Simulation summary

Within DFT (PBE), α-Ga<sub>4</sub>GeO<sub>8</sub> is found to have a calculated density of 5.393 g/cc, a ⟨d<sub>NN</sub>⟩ of 1.876 Å, a lattice parameter a of 12.43 Å, a unit cell dimension b of 3.049 Å, a cell length c of 9.532 Å and an interaxial angle β in the conventional cell of 125.2 deg. As measured, it has a = 12.169, b = 3.005, c = 9.414 Å (diffraction, on the paper's own axes).
Within DFT (r2SCAN), CaGa<sub>2</sub>Pb<sub>2</sub>Zr in Amm2, No. 38 is found to have a density of states within about 0.2 eV of the Fermi energy of 0.495 states/eV per atom.
Within DFT (LDA), C<sub>2</sub>In<sub>2</sub>Mn<sub>3</sub>Re<sub>3</sub> in P4mm, No. 99 (remark: not the ground state) is found to have a net magnetic moment μ of 0.51 μB per atom.
Within WC, Ag<sub>2</sub>NiSn in F-43m, No. 216 (-1.5% [001] uniaxial strain) is found to have a density of states within about 0.2 eV of the Fermi energy of 0.441 states/eV per atom, an average electron speed at the Fermi level of 7.588 10⁵ m/s, an energy difference ΔE with respect to the unstrained lattice of 0.242 meV/atom and an applied uniaxial stress (σ > 0 for tension) of -0.250 GPa.
CoNiSi<sub>4</sub> in C2/m, No. 12 (-2.4% biaxial strain in (001), no Poisson relaxation) was studied in DFT (PBEsol), where its density of states within about 0.4 eV of the Fermi energy equals 0.165 states/eV per atom, its energy difference ΔE with respect to the unstrained lattice equals 20.72 meV/atom and its average in-plane stress (tensile positive) equals -11.52 GPa.
N<sub>8</sub>Sc<sub>3</sub>V<sub>3</sub> in P-6, No. 174 was studied in DFT (r2SCAN), where its electron effective mass equals 2.05 m_e.
Within Tersoff (force field), GeSi<sub>9</sub> in R3m, No. 160 (-1.6% [0001] uniaxial strain) is found to have an energy difference ΔE with respect to the unstrained lattice of 2.675 meV/atom and an applied uniaxial stress (σ > 0 for tension) of -2.663 GPa.
Within DFT (PBEsol), CsCuN<sub>2</sub>V in P-4m2, No. 115 is found to have a density of states within about 0.2 eV of the Fermi energy of 0.485 states/eV per atom and a spin polarization near E<sub>F</sub> of 0.64 %.
Within DFT (r2SCAN), MgPb<sub>2</sub>SeTe<sub>2</sub> in I4mm, No. 107 is found to have an electron effective mass of 0.18 m_e.
Within SevenNet-0 (machine-learned potential), Ge<sub>2</sub>O<sub>6</sub>Ti in C222, No. 21 (remark: without LO-TO splitting) is found to have a highest-frequency Γ mode without LO–TO splitting of 974 cm⁻¹.
Al<sub>3</sub>As<sub>2</sub>P in Cm, No. 8 was studied in DFT (PBEsol), where its calculated density equals 3.276 g/cc, its ⟨d<sub>NN</sub>⟩ equals 2.409 Å, its lattice parameter a equals 6.875 Å, its unit cell dimension b equals 11.91 Å, its cell length c equals 6.876 Å and its interaxial angle β in the conventional cell equals 109.5 deg.
Within DFT (PBE), AlGa<sub>2</sub>InP<sub>4</sub> in Pm, No. 6 (+0.5% (010) biaxial strain) is found to have an energy difference ΔE with respect to the unstrained lattice of 0.481 meV/atom and an average in-plane stress (tensile positive) of 0.772 GPa.
GeSi<sub>2</sub> in C2/m, No. 12 was studied in GFN1-xTB (tight binding), where its cell volume per atom equals 22.7 Å3/atom.
Within B3LYP, Mo<sub>2</sub>SSe<sub>2</sub>Te in P3m1, No. 156 (-2.25% [0001] uniaxial strain, lateral dimensions fixed) is found to have a calculated minimum direct band gap of 1.630 eV.
LiGaS2 in Amm2 was studied in DFT (r2SCAN), where its calculated band gap E<sub>g</sub> equals 2.40 eV. Experiment gives LiGaS2 (orthorhombic Pna21) a band gap of 4.15 eV (single crystal, optical absorption).
Within DFT (PBEsol), GaO<sub>6</sub>SbSr<sub>2</sub> in Fm-3m, No. 225 is found to have an electron effective mass of 0.20 m_e.
Within rigid-ion Morse (force field), MgO<sub>6</sub>Sn<sub>2</sub>Zn in Cm, No. 8 (remark: without LO-TO splitting) is found to have a highest-frequency Γ mode without LO–TO splitting of 763 cm⁻¹.
GeLaPbPt<sub>2</sub> in Pmm2, No. 25 was studied in DFT (PBEsol), where its ΔE<sub>f</sub> equals -0.71 eV atom⁻¹.
Within DFT (LDA), Si2CO6 in C2 (+1.2% uniaxial strain along [010]) is found to have a cell volume per atom of 10.1 Å3/atom.
O<sub>6</sub>PbSrTi<sub>2</sub> in I4mm, No. 107 (-2.25% [001] uniaxial strain, lateral dimensions fixed) was studied in HSE03, where its calculated band gap E<sub>g</sub> equals 2.94 eV. Experimentally, Pb0.5Sr0.5TiO3 (alloy) has an optical gap of 3.55 eV (film).
Within PET-MAD-S 1.6 (machine-learned potential), C<sub>3</sub>Ge<sub>2</sub> in R3m, No. 160 (remark: doubtful: it includes the strain energy of another functional's geometry) is found to have a ΔE<sub>f</sub> of 0.84 eV atom⁻¹.
AlB2-type yttrium diboride was studied in PET-MAD-S 1.6 (machine-learned potential), where its min. optical phonon freq. at Γ (imag. as negative) equals 323.0 cm⁻¹.
GeO<sub>8</sub>Si<sub>3</sub> in C2, No. 5 (-1.5% [010] uniaxial strain, lateral dimensions fixed) was studied in GLLB-SC, where its electron effective mass equals 0.67 m_e.
AlBNP in P3m1, No. 156 (-1% (0001) biaxial strain) was studied in DFT (PBEsol) (remark: doubtful), where its static dielectric constant ε<sub>0</sub> equals 10.3.